formula  symmetry  case  functional  remark  result  expt.
Ti8Mo2NiPt  I4/mmm, no. 139  +1.5% isotropic strain within the (100) plane  EAM (force field)  -  total energy per atom referenced to zero strain 5.131 meV per atom; ⟨σ∥⟩ (tension positive) 3.206 GPa  -
L10 NiFe  -  ε_[100] = +1.5%, uniaxial  HSE06 hybrid DFT  -  density of states within about 0.2 eV of the Fermi energy 0.274 states/eV per atom; DOS spin polarization near EF -19.69 %; largest atomic spin magnetic moment 3.425 Bohr magnetons; total energy per atom referenced to zero strain 2.327 meV per atom; axial stress under uniaxial loading (tensile positive) 3.970 GPa  unstrained NiFe (alloy, Fm-3m): ordered moment 2.6 μB (for Fe, neutron diffuse scattering)
Ir5Pt  Cmmm  -  vdW-DF2  -  density of states within about 0.2 eV of the Fermi energy 1.294 states/eV per atom  -
HfNbBN  R3m  -  HSE06 hybrid DFT  -  formation energy per atom -1.06 eV/atom  -
HfZr4Cu  P4/mmm, no. 123  -  SOGGA  -  atomic volume 20.2 A^3/atom  -
Zr2MgAl  Cmmm, no. 65  -  PET-OMAD-S (machine-learned potential)  -  formation energy per atom -0.19 eV/atom  -
NbW5Ta2  I4/mmm, no. 139  constrained to the NbW5Mo2 lattice  r2SCAN meta-GGA  -  phonon resistivity ρph perpendicular to c at room temperature 3.657 μΩ cm; c-axis electron-phonon resistivity at room temperature 3.625 μΩ cm; electron-phonon interaction constant lambda 0.195; mean free path of electrons at room temperature 24.05 nm  -
Ra2YMoO6  Fm-3m, no. 225  -  r2SCAN meta-GGA  -  lowest ω_opt(Γ) (< 0 if imaginary) 88.58 1/cm  -
CsCuF5  Immm  -  HSE06 hybrid DFT  -  lowest ω_opt(Γ) (< 0 if imaginary) 46.90 1/cm  -
MoPt5  Cmmm, no. 65  -  r2SCAN meta-GGA  without LO-TO splitting  highest-frequency Γ mode without LO–TO splitting 194 1/cm  -
BaSrAlTaO6  F-43m, no. 216  -  DFT-LDA  -  electron band mass 0.75 m_0  -
Nb4AuZnC2  P-6m2, no. 187  constrained to the Nb4AuAlC2 lattice  DFT (PBEsol)  -  density of states within about 0.2 eV of the Fermi energy 0.504 states/eV per atom  -
Li2O  Pnma  -1.2% biaxial strain in the (001) plane  DFT (PBEsol)  -  total energy per atom referenced to zero strain 1.291 meV per atom; ⟨σ∥⟩ (tension positive) -2.319 GPa  -
BeZnCd2S4  P-42m, no. 111  -  PBEsol+D3(BJ)  -  formation energy per atom -0.79 eV/atom  -
GeZr2O6  Cm, no. 8  -  r2SCAN meta-GGA  -  lattice parameter a 14.64 Å; b 3.153 Å; c-axis length 4.872 Å; density 5.184 g/cm³; average nearest-neighbor distance 1.981 Å; conventional unit cell angle β 90.44 degrees  -
Nb4NiRu  P2/m, no. 10  -  HSE06 hybrid DFT  doubtful: the cell and its end members may not have kept one structure  mixing energy relative to Nb2Ru and Nb2Ni in the I4/mmm structure 106.2 meV per atom  -
CoNi3Ga4Ge4  I-42m, no. 121  ε_[110] = -2.4%, uniaxial  TASK  -  density of states within about 0.4 eV of the Fermi energy 0.428 states/eV per atom  -
ceria (CeO2)  Fm-3m, no. 225  -  r2SCAN meta-GGA  -  lattice parameter a 5.435 Å; density 7.121 g/cm³; average nearest-neighbor distance 2.353 Å; minimum first-shell distance around O 2.353 Å; distance from oxygen to the furthest atom in its first coordination sphere 2.353 Å  a = 5.41 Å (fluorite, X-ray diffraction), density 7.3 g/cm³ (approximate)
TaVGe2Si2  Amm2, no. 38  -  DFT (PBEsol)  -  bulk modulus 169 GPa  -
CsAgAu2Se2  C2/m  -  PET-OMat-S (machine-learned potential)  without LO-TO splitting  highest-frequency Γ mode without LO–TO splitting 238 1/cm  -
CdSrBiAsO6  R3, no. 146  -  DFT (PBEsol)  -  bulk modulus 138 GPa  -
SrAl2O4  Pnma, no. 62  -  MACE-MPA-0 (machine-learned potential)  without LO-TO splitting  highest-frequency Γ mode without LO–TO splitting 737 1/cm  -
LiMn3S4F2  P-3m1, no. 164  ε_[11-20] = +2%, uniaxial  rVV10  without LO-TO splitting  highest-frequency Γ mode without LO–TO splitting 344 1/cm  -
MgSiPAs  I212121  -  r2SCAN meta-GGA  -  electron band mass 0.35 m_0  -
ZrNbZn  I4mm  -  PET-MAD-S 1.6 (machine-learned potential)  -  lowest ω_opt(Γ) (< 0 if imaginary) 125.3 1/cm  -
Hf2SiPTe2  P-4m2, no. 115  -  rVV10  without LO-TO splitting  highest-frequency Γ mode without LO–TO splitting 361 1/cm  -
β-NiAl  -  ε_[110] = -2%, uniaxial  r2SCAN meta-GGA  -  lowest ω_opt(Γ) (< 0 if imaginary) 301.4 1/cm  -
VAg3  Pm-3m, no. 221  -  SevenNet-l3i5 (machine-learned potential)  -  aggregate compressional wave velocity VP 3.942 km s⁻¹; isotropic aggregate VS 1.942 km s⁻¹; Debye characteristic temperature from elastic data 248.9 K  -
Co2NiSi3P6  C2, no. 5  -1.2% isotropic strain within the (010) plane  SevenNet-0 (machine-learned potential)  doubtful: it relaxed to a cell whose proportions differ from the given one's by over 8%; without LO-TO splitting  highest-frequency Γ mode without LO–TO splitting 457 1/cm  -
XeBr2  I4/mmm, no. 139  -  DFT-LDA  -  formation energy per atom -0.19 eV/atom  -
Sr2CoAuO  P4/mmm, no. 123  -  DFT (PBEsol)  -  atomic volume 19.8 A^3/atom  -
Ba3SiO  Imma, no. 74  -  MACE-MPA-0 (machine-learned potential)  -  lowest ω_opt(Γ) (< 0 if imaginary) -35.64 1/cm  -